First-principles data

At the HSE06 level, Tl₆OSe₂ (C2/m, no. 12) shows a calculated band gap of 0.11 eV.
At the r²SCAN+rVV10 level, Cd₂AsBr (I4̄2d, no. 122) shows a calculated band gap of 0.93 eV.
According to HSE06, CsNaAgH3 (P21/m) has a calculated band gap of 2.94 eV.
At the HSE06 level, Co₂GaSe₄ (Fd3̄m, no. 227) shows a calculated band gap of 0.00 eV.
According to HSE06, zavaritskite (BiOF) has a calculated band gap of 3.83 eV. When BiOF (P4/nmm) is measured, the optical gap is 3.67 eV (from a Tauc plot for an indirect gap, at an unstated temperature, by diffuse reflectance, on a powder).
According to HSE06, Rb₃U₂PuS₆ (C2/m, no. 12) has a calculated band gap of 0.51 eV.
According to HSE06, CuMn₂InSe₄ (I4̄2m, no. 121) has a calculated band gap of 1.94 eV.
According to r²SCAN+U, Ti₁₇O₂₄N₆ (C2, no. 5) has a calculated band gap of 0.58 eV.
According to r²SCAN+rVV10, K₅AgO₂Cl₂ (Cmmm, no. 65) has a calculated band gap of 2.34 eV.
According to HSE06, arsenopyrite-type FeSbS has a calculated band gap of 1.31 eV.
According to HSE06, Cs₂CrBr₂Cl₄ (Fmmm, no. 69) has a calculated band gap of 0.00 eV.
At the HSE06 level, TlSnHF6 (P1) shows a calculated band gap of 5.50 eV.
At the HSE06 level, A-site-ordered perovskite SrCu₃Ti₄O₁₂ shows a calculated band gap of 3.24 eV.
According to r2SCAN, VW4Mo2 (P-1) has a calculated band gap of 0.00 eV.
According to HSE06, Ba₃TiNb₄O₁₅ (Pc, no. 7) has a calculated band gap of 3.70 eV.
According to r2SCAN, Mg₄CoIn (Immm, no. 71) has a calculated band gap of 0.00 eV.
According to HSE06, CsSrCuF₆ (Imma, no. 74) has a calculated band gap of 3.60 eV.
At the HSE06 level, FrMnF₄·2H₂O (C2/c, no. 15) shows a calculated band gap of 4.13 eV.
At the HSE06 level, K₃PuO₄(OH)₂·2H₂O (P2₁/c, no. 14) shows a calculated band gap of 3.69 eV.
According to HSE06, K2VF5 (Immm) has a calculated band gap of 3.74 eV.
At the r²SCAN+U+rVV10 level, Ag₂PbNiCl₈ (P2/m, no. 10) shows a calculated band gap of 0.00 eV.
At the HSE06 level, EuIr₂GeSi (I4mm, no. 107) shows a calculated band gap of 0.00 eV.
According to r²SCAN+U, CrW₂O₆ (P3, no. 143) has a calculated band gap of 0.71 eV.
At the HSE06 level, La2CoRuO8 (P-1) shows a calculated band gap of 1.15 eV.
According to HSE06, Rb2NaTlBr4 (P2/m) has a calculated band gap of 4.35 eV.
At the r²SCAN+U level, Cu₃Fe₂(SeO₃)₆ (P2₁/c, no. 14) shows a calculated band gap of 1.89 eV.
According to r²SCAN+rVV10, Tl6SnCl8 (R-3) has a calculated band gap of 3.04 eV.
According to HSE06, KCu₃S₂ (C2/m, no. 12) has a calculated band gap of 1.53 eV. In experiments on it, the band gap is 1.46 eV (powder, UV-vis absorption).
According to HSE06, RuBrF4 (P1) has a calculated band gap of 0.43 eV.
At the HSE06 level, Sr₃CrN₄ (Pmn2₁, no. 31) shows a calculated band gap of 2.46 eV.
At the r2SCAN level, Sc₃Pt₄Ge₄ (Immm, no. 71) shows a calculated band gap of 0.00 eV.
According to r2SCAN, Ba6Ru3O12Cl2 (P-3m1) has a calculated band gap of 0.68 eV.